Calculations on NaLiTaNbO6 in R3 (-0.8% biaxial strain in the (0001) plane) with HSE06@PBE yield a calculated smallest direct gap of 5.175 eV.

With HSE06@PBE, we obtain for tetragonal yttrium oxychloride in P4/nmm (ε_biax = +1.5% in the (001) plane) a calculated electronic band gap of 6.6 eV.

Calculations on cubic cesium hexafluoroaluminate (uniaxially strained by +1% along [111]) with RPBE yield a ΔE vs. the undeformed cell of 0.033 meV/atom and a uniaxial stress σ (positive in tension) of 0.042 GPa.

With PBE, we obtain for Ag3 Cu3 Sn2 in Amm2 (under biaxial strain of +2% in the (010) plane, other dimensions fixed) (remark: doubtful) a ΔE vs. the undeformed cell of 7.065 meV/atom.

Calculations on Ge1 Si7 in Amm2 with LAK yield a calculated electronic band gap of 1.1 eV.

Experimentally, SrTiO3 (Pm-3m) has a bulk modulus of 174 GPa (perovskite, isotropic aggregate). Calculations on cubic SrTiO3 in Pm-3m with PET-MAD-S 1.6 (machine-learned potential) yield a K0 of 176 GPa.

With PBE, we obtain for Ag4 As1 Sb1 in P4mm a lattice parameter a of 4.255 angstrom, a lattice constant c of 6.765 angstrom, a calculated density of 8.514 g cm⁻³, a mean nearest-neighbor separation of 2.776 angstrom, a minimum first-shell distance around Sb of 2.752 angstrom and a maximum distance from Sb to its first-shell neighbors of 3.011 angstrom.

With PET-OMAD-S (machine-learned potential), we obtain for ReMoO6 in P6/mmm a cell volume per atom of 15 A^3/atom.

In experiments on GaN (P63mc), the band gap is 3.39 eV (2H, 300 K). Calculations on gallium nitride with B3PW91 yield a calculated electronic band gap of 3.2 eV.

With r²SCAN+rVV10, we obtain for As1 In4 P3 in P3m1 a hole conductivity effective mass (directional harmonic mean) of 0.167 m₀.

Calculations on Bi4 Ge1 Se8 Sn1 in C2/m with GLLB-SC yield a hole conductivity effective mass (directional harmonic mean) of 0.216 m₀.

Calculations on Hf1 Pt2 S8 Ti1 in C2/m (at the lattice parameters of HfTiSn2S8) with HSE06 yield a calculated electronic band gap of 1.2 eV.

With PBEsol, we obtain for Ba2 O6 Sn1 Ti1 in P4/mmm a formation energy of -2.7 eV atom⁻¹.

With PBE+D3(BJ), we obtain for HfZrSe2Te2 in Pm (-2.4% uniaxial strain along [001]) a lattice parameter a of 6.386 angstrom, a cell parameter along the b axis of 3.818 angstrom, a lattice constant c of 6.420 angstrom, a calculated density of 7.244 g cm⁻³, a mean nearest-neighbor separation of 2.722 angstrom and a minimum first-shell distance around Hf of 2.635 angstrom.

Calculations on Ta3WC4 in C2/m (+1.5% biaxial strain in the (001) plane) with PBE yield a lattice parameter a of 10.58 angstrom, a cell parameter along the b axis of 3.191 angstrom, a lattice constant c of 5.413 angstrom, a calculated density of 14.29 g cm⁻³, a mean nearest-neighbor separation of 2.214 angstrom and a minimum first-shell distance around C of 2.208 angstrom.

With PET-OMat-S (machine-learned potential), we obtain for Mo2 N4 Nb1 Zr1 in P2/m a cell volume per atom of 11 A^3/atom.

With HSE06@PBE, we obtain for Hf3ZrO8 in P-42m (-2% uniaxial strain along [001]) a calculated smallest direct gap of 6.314 eV.

With PBE, we obtain for Mo1 O12 W3 in Pmmm a maximum distance from O to its first-shell neighbors of 1.915 angstrom.

With r²SCAN+rVV10, we obtain for CrFeCl3Br3 in R3 (remark: doubtful: it includes the strain energy of another functional's geometry) a formation energy of -1.2 eV atom⁻¹.

Measurements on GdAlO3 (perovskite, Pnma) find a density of 7.44 g/cm³. Calculations on gadolinium aluminate in R-3c with PBE yield a lattice parameter a of 5.337 angstrom, a lattice constant c of 12.85 angstrom, a calculated density of 7.298 g cm⁻³, a mean nearest-neighbor separation of 1.990 angstrom, a minimum first-shell distance around O of 1.911 angstrom and a maximum distance from O to its first-shell neighbors of 1.911 angstrom.

With PBE, we obtain for Al3 Cu1 in Pm-3m a cell volume per atom of 15 A^3/atom.

With rev-vdW-DF2, we obtain for Ge4SSe3 in Pm (+1% uniaxial strain along [010]) a ΔE vs. the undeformed cell of 0.354 meV/atom and a uniaxial stress σ (positive in tension) of 0.520 GPa.

Calculations on Mg3CdZn2O6 in P3m1 (at 7.5 GPa) with PBEsol yield a hole conductivity effective mass (directional harmonic mean) of 1.129 m₀.

With PBEsol, we obtain for In3GaTe3Se in Immm (+2.4% uniaxial strain along [100]) a cell volume per atom of 27 A^3/atom.

When TiRu (Pm-3m) is measured, the volume is 14.42 Å³/atom (diffraction). Calculations on B2 TiRu in Pm-3m with MACE-MPA-0 (machine-learned potential) yield a cell volume per atom of 15 A^3/atom.

Calculations on Ge1 N2 O1 Si1 in Cm (uniaxially strained by -1.5% along [010]) with PET-OMAD-S+D3(BJ) (machine-learned potential) yield a ΔE vs. the undeformed cell of 1.861 meV/atom and a uniaxial stress σ (positive in tension) of -3.078 GPa.

Calculations on Hf4NbN5 in R-3m with PBEsol (remark: doubtful) yield a formation energy of -1.8 eV atom⁻¹.

With PBEsol, we obtain for B1 Bi2 In1 in R3m a formation energy of 0.6 eV atom⁻¹.

With MS2, we obtain for a 2D sheet of germanium carbide (εxx = +1.6%, other strain components zero, x ∥ shortest lattice vector) a CBM depth below vacuum of 2.7 eV.

With LAK, we obtain for C5 Ge1 Si6 in P31m (uniaxially strained by +1.5% along [11-20]) a CBM effective mass of 0.33 m₀.

With PBEsol, we obtain for Ge1 Hf4 O16 Si1 Sn2 in P-4m2 a calculated smallest direct gap of 3.290 eV.

Calculations on Al4Se3S in P3m1 with PBE+D3(BJ) yield a hole conductivity effective mass (directional harmonic mean) of 0.467 m₀, a shear modulus (VRH average) of 18.77 GPa, an isotropic Young's modulus in the Voigt–Reuss–Hill (VRH) scheme of 46.97 GPa, an elastic stiffness constant C11 of 96.76 GPa and an elastic stiffness constant C12 of 25.72 GPa.